Simulation summary

At the HSE06 level, the (110) B19 WIr surface (space group #51) (3.5 Å film) shows a theoretical E_gap of 0.00 eV.

At the PBEsol level, Mg3MoN4 (space group C2/m) shows a theoretical E_gap of 1.59 eV.

At the HSE06 level, the (110) double perovskite Ba2HoTaO6 surface (5.9 Å film) shows a theoretical E_gap of 3.40 eV.

According to r2SCAN+rVV10, a freestanding sheet of Sb2STe2 (space group #166) (2 layers) has a theoretical E_gap of 0.66 eV.

According to LDA, the (111) L12 MnPd3 surface (11.1 Å film) has a theoretical E_gap of 0.00 eV.

At the PBEsol+D3(BJ) level, a film with its surfaces parallel to the (110) planes of ordered SrMg0.5Zn0.5 (about 8 Å thick) shows a theoretical E_gap of 0.00 eV.

At the BEEF-vdW level, Nb2Ru3In (space group #123) shows a theoretical E_gap of 0.00 eV.

According to r2SCAN, the (010) YNbN2 surface (space group #62) (4.9 Å film) has a theoretical E_gap of 0.00 eV.

According to HSE06, the (001) CoNiSi surface (space group #62) (10.5 Å film) has a theoretical E_gap of 0.00 eV.

According to HISS, a film with its surfaces parallel to the (0001) planes of Ti4In3 (about 12 Å thick ({0001} on the underlying hexagonal axes), with Zn for the outermost In) has a theoretical E_gap of 0.00 eV.

At the HSE06 level, the (11-20) surface of Cd4HgS2Se3 (space group R3m) (6.4 Å film) shows a theoretical E_gap of 2.22 eV.

According to r2SCAN, a (110) film of AuAg4 (about 9 Å thick ({210} on the underlying cubic axes), with Pd for the outermost Ag) has a theoretical E_gap of 0.00 eV.

At the HSEsol+SOC level, the (101) surface of PdTl2 (space group I4/mcm) (8.7 Å film) shows a theoretical E_gap of 0.00 eV. Experimentally, bulk PdTl2 (C16, I4/mcm) has a band gap of 0 eV (a metal, no gap).

At the PBEsol level, the (0001) Ir surface (space group #194) (4.4 Å film) shows a theoretical E_gap of 0.00 eV. Measurements on bulk Ir (Fm-3m) find a band gap of 0 eV (a metal, no gap).

At the r2SCAN+D4 level, Rb4Mg4BiAs3 (space group I4mm) shows a theoretical E_gap of 1.30 eV.

According to PBEsol+SOC, Sr2LaFeO6 (space group #225) (remark: not the ground state) has a theoretical E_gap of 0.32 eV.

According to HSE06, the (001) AuIn8Bi2 surface (space group #12) (14.5 Å film) has a theoretical E_gap of 0.00 eV.

According to HISS, Ni2ZnSn3Pb (space group #8) has a theoretical E_gap of 0.00 eV.

At the PBEsol level, In3Ga3As2Sb4 (space group C222) shows a theoretical E_gap of 0.00 eV.

According to PBEsol, the (100) Mn2Fe5Co surface (space group #107) (7.9 Å film) has a theoretical E_gap of 0.00 eV.

At the PBEsol level, a film with its surfaces parallel to the (10-11) planes of ZrB2 (about 13 Å thick, with Ti for the outermost Zr) shows a theoretical E_gap of 0.00 eV.

At the HISS level, the (010) surface of InGa3N3As (space group Cm) (7.0 Å film) shows a theoretical E_gap of 1.97 eV.

According to HISS, HfZrW2Ag2 (space group Imma) has a theoretical E_gap of 0.00 eV.

According to HSE12+SOC, Mo4W5Ir3Pt3Al9 (space group P1) has a theoretical E_gap of 0.00 eV.